Formula, Space group, Case, Functional, Remark, Total magnetic moment per atom [μB/atom], experiment
Lu2Ni21B6, "Fm-3m, cubic", -, PBE, -, 0.0, -
HfVN2, "P4/mmm, tetragonal", -, LDA, not the ground state, 0.1, -
lithium manganese phosphate (LiMnPO4), "Pnma, orthorhombic", -, PBE+U, -, 0.0, -
FeCo2Ni, "C2/m, monoclinic", +3% uniaxial strain along [010], PBE, -, 1.7, -
vanadium(II) chloride (VCl2), "C2/m, monoclinic", +4.5% shear strain between [010] and [001], HSE06, -, 0.0, -
ZrMoMn2Ru4, "R-3m, rhombohedral", "+1.5% biaxial strain in the (0001) plane, other dimensions held", LDA, -, 1.0, -
Fe14CoNi, "Cmmm, orthorhombic", +1% biaxial strain in the (001) plane, PBE, -, 2.3, -
tetragonal CuMnAs, P4/nmm, +3% biaxial strain in the (001) plane, PBE, -, 0.0, -
YBaCuMnO5, "P4mm, tetragonal", -, PBEsol, -, 0.4, -
GdPt4In, "F-43m, cubic", "+1.5% biaxial strain in the (001) plane, other dimensions held", PBEsol, -, 1.2, -
GaVS2Se2, "P2/m, monoclinic", +3.6% shear strain between [010] and [100], PBE+D3(BJ), -, 0.1, -
KTiSe2, "R3m, rhombohedral", -3% biaxial strain in the (0001) plane, LDA, -, 0.0, -
RhCo, Pm, -, PBEsol, -, 1.0, -
Pb2TiTaO6, "P4/mmm, tetragonal", "+1.6% uniaxial strain along [110], other dimensions held", LDA, doubtful, 0.0, -
FeNiB, "Fmmm, orthorhombic", +1.5% uniaxial strain along [001], PBEsol, -, 0.5, -
NaFeSn, "P63/mmc, hexagonal", -, PBE, not the ground state, 0.9, -
Mn2Ni4InGa, "R-3m, rhombohedral", "-3.6% uniaxial strain along [1-100], other dimensions held", r2SCAN, -, 1.1, "unstrained Mn2Ni4InGa (alloy, Fm-3m): saturation moment per atom = 1.034 μB (6 K, SQUID magnetometry)"
Fe2Cu2InAl, "P-6m2, hexagonal", at 10 GPa, PBE, -, 0.7, -
C15 ZrFe2, -, -1.5% uniaxial strain along [110], PBEsol, -, 1.0, "ZrFe2 (Fd-3m): net moment = 1.15 μB/atom (at 4.2 K, from the saturation magnetisation, on a single crystal)"
AgScV2O6, "P4/mmm, tetragonal", -, PBEsol, doubtful, 0.2, -
MnSnNBi, "P3m1, trigonal", -, PBE, not the ground state, 1.0, -
H12CuSnN2O6, "P-1, triclinic", +1.5% biaxial strain in the (100) plane, r2SCAN+D3(BJ), -, 0.0, -
Cu2ReBr6, -, freestanding sheet, LDA, -, 0.3, -
PbAl2TiO6, "P-3m1, trigonal", -, WC, -, 0.0, -